First-principles data

WC predicts that YTlBr4 (Cmmm) (+0.75% axial strain in the [001] direction) has a theoretical E_g^dir of 2.801 eV.
DFT-HSE06 gives TiO2 (P42/nmc) (on the lattice of HfO2) a theoretical band gap of 3.1 eV. Experimentally, TiO2 (TiO2(B)) has a band gap of 3.0 eV (n-type).
DFT-PBE gives ordered Si0.5Ge0.5 (Pmma) (-1.2% (100) biaxial strain) a total energy per atom referenced to zero strain of 3.557 meV atom⁻¹ and an avg. in-plane stress (+ = tension) of -2.165 GPa.
DFT-PBEsol predicts that Ba3Zr2O7 (I4/mmm) (applied [110]–[001] shear of +4.5%) has a total energy per atom referenced to zero strain of 5.541 meV atom⁻¹ and a shearing stress of 2.486 GPa.
GFN1-xTB (tight binding) gives Ge2Si (P3m1) (+4.5% biaxial strain in the (0001) plane) a V/N of 25 A^3/atom.
SevenNet-l3i5+D3(BJ) (machine-learned potential) gives In3GaAl2Sb6 (Cm) (remark: without LO-TO splitting) an ω_max(Γ) of 287 1/cm.
LAK predicts that Au2Ni2Pd2InGe (P3m1) (pressurized to 6 GPa) (remark: doubtful) has a D(E) averaged from about 0.4 eV below to about 0.4 eV above E_F of 0.665 states/eV per atom.
SevenNet-l3i5+D3(BJ) (machine-learned potential) gives 2H-PbI2 (-1.2% (0001) biaxial strain) a V/N of 41 A^3/atom. Experimentally, unstrained PbI2 (P-3m1) has a volume of 41.79 Å³/atom (diffraction).
DFT-PBE predicts that ordered Sn0.5Si0.5C (P3m1) (P3m1 chemical order, 25% hetero-pairs) has a V/N of 13 A^3/atom.
DFT-PBE predicts that SiTa (I-4m2) has a formation energy from the elements of 0.1 eV/atom.
rev-vdW-DF2 gives MgCuO2 (P4mm) (pressurized to 16 GPa) a D(E) averaged from about 0.4 eV below to about 0.4 eV above E_F of 0.262 states/eV per atom.
rSCAN gives PbZrNAs (P3m1) a D(E) averaged from about 0.2 eV below to about 0.2 eV above E_F of 0.426 states/eV per atom and a mean Fermi speed of 6.534 10⁵ m/s.
DFT-r2SCAN predicts that ordered Sc0.875In0.125N (P2/m) (pressurized to 3 GPa) has a theoretical band gap of 0.8 eV.
LDA (VWN) gives MnFe3 (P2/m) (applied [001]–[010] shear of +2.25%) a D(E) averaged from about 0.2 eV below to about 0.2 eV above E_F of 1.177 states/eV per atom, a mean Fermi speed of 2.572 10⁵ m/s, a spin polarization near E_F of 36.80 % and a maximum spin magnetic moment on a single atom of 2.063 μB.
DFT (LDA) predicts that BaAgTeF (P4/nmm) has a V/N of 23 A^3/atom.
PET-OMat-S (machine-learned potential) gives In3B2As5 (R3m) a Hill shear modulus of 25.91 GPa, a VRH Young's modulus of 68.09 GPa, a polycrystalline Poisson's ratio ν (Hill average) of 0.314, a theoretical Vickers hardness (H_v, empirical model) of 3.913 GPa, a polycrystalline longitudinal elastic wave velocity v_l of 4.223 km/s and an isotropic aggregate V_S of 2.200 km/s.
DFT-PBEsol gives B2 MnNi (Pm-3m) a D(E) averaged from about 0.2 eV below to about 0.2 eV above E_F of 0.778 states/eV per atom, a mean Fermi speed of 3.341 10⁵ m/s, a spin polarization near E_F of -64.96 % and a maximum spin magnetic moment on a single atom of 3.333 μB.
rigid-ion Morse (force field) predicts that cubic BaSnO3 (Pm-3m) (-2.4% biaxial strain in the (110) plane) has a total energy per atom referenced to zero strain of 16.65 meV atom⁻¹ and an avg. in-plane stress (+ = tension) of -8.214 GPa.
rev-vdW-DF2 gives WMo2VS8 (Imm2) a D(E) averaged from about 0.4 eV below to about 0.4 eV above E_F of 0.284 states/eV per atom.
DFT-PBE gives AgSbSeTe (P3m1) (+2% (0001) biaxial strain, out-of-plane dimension fixed) a wavenumber of the lowest-lying optical phonon at the Brillouin zone centre (negative if imaginary) of 29.63 1/cm.
DFT-PBE gives Au3In3N2Sb2 (P4mm) a theoretical band gap of 0.0 eV.
DFT-PBEsol gives HfZrNb2N4 (Pmm2) a formation energy from the elements of -1.6 eV/atom.
SCAN gives CrNbO4 (Cmcm) (remark: not the ground state) a magnetization M of 0.5 μB/atom.
BLYP+U gives Li2TaAsO6 (P4/m) (remark: doubtful) a hole effective mass (harmonic mean over directions) of 1.962 m0.
DFT-PBEsol predicts that InAg3O2 (Cmce) has a formation energy from the elements of -0.2 eV/atom.
DFT-r2SCAN predicts that ordered Ge0.75Si0.25O2 (P2) (+1% (001) biaxial strain) has a first-shell Ge bond distance (max.) of 1.984 angstrom and a lattice strain Δd/d_0 of the (001) planes of -0.618 %.
MACE-MPA-0 (machine-learned potential) gives KLaZr2O6 (I-42m) a V/N of 14 A^3/atom.
DFT-PBEsol predicts that perovskite RbMnF3 (Pm-3m) (-4.5% (001) biaxial strain, out-of-plane dimension fixed) (remark: doubtful) has a hole effective mass (harmonic mean over directions) of 2.347 m0 and a total energy per atom referenced to zero strain of 39.33 meV atom⁻¹.
GFN1-xTB (tight binding) predicts that NbMo3S8 (Imm2) has a D(E) averaged from about 0.4 eV below to about 0.4 eV above E_F of 0.309 states/eV per atom.
DFT (LDA) predicts that La2ScNb (Pmm2) has a theoretical band gap of 0.0 eV.
PET-OMat-S (machine-learned potential) gives WMo3Ag2Pt2 (Pmm2) a Hill shear modulus of 59.94 GPa and a VRH Young's modulus of 165.0 GPa.
DFT-PBE gives ordered Ta0.5Nb0.5C (R-3m) (+1.5% (0001) biaxial strain) a D(E) averaged from about 0.2 eV below to about 0.2 eV above E_F of 0.354 states/eV per atom, a mean Fermi speed of 7.142 10⁵ m/s, a total energy per atom referenced to zero strain of 9.346 meV atom⁻¹ and an avg. in-plane stress (+ = tension) of 8.593 GPa.